Computed values

compound  symmetry  functional  minimum Γ-point optical phonon frequency using r2SCAN with a Hubbard U correction (imaginary modes negative) [cm-1]  max. phonon frequency at q = 0 (r2SCAN+U, without NAC) [cm-1]  r2SCAN+U frequency of the lowest cell-doubling zone-boundary phonon (imaginary modes listed as negative) [cm-1]  lowest phonon frequency ω_min in r2SCAN+U (negative if imaginary, otherwise set to 0) [cm-1]  phonon ω_max (r2SCAN+U) [cm-1]  ⟨ω_ph⟩ (r2SCAN+U) [cm-1]  observed
spinel ZnFe2O4  Fd-3m  harmonic phonons (r2SCAN+U, with PBEsol+U's Born charges)  124  663  92  0  663  350  highest zone-centre phonon 647 cm⁻¹ (spinel, 300 K, Raman spectroscopy)
Li3V2(PO4)3  R-3  harmonic phonons (r2SCAN+U, with PBEsol+U's Born charges)  112  1239  72  0  1280  489  -
tetragonal lithium nickel iron oxide (LiNi2FeO4)  I4/mmm, #139  harmonic phonons (r2SCAN+U, with PBEsol+U's Born charges)  167  512  130  0  605  344  -
orthorhombic lithium vanadium fluoride (Li3VF6)  Pna21, #33  harmonic phonons (r2SCAN+U, with PBEsol+U's Born charges)  74  626  47  0  661  312  -
ilmenite NiTiO3  R-3, #148  harmonic phonons (r2SCAN+U, with PBEsol+U's Born charges)  193  706  126  0  767  379  highest zone-centre phonon 705 cm⁻¹ (powder, Raman spectroscopy)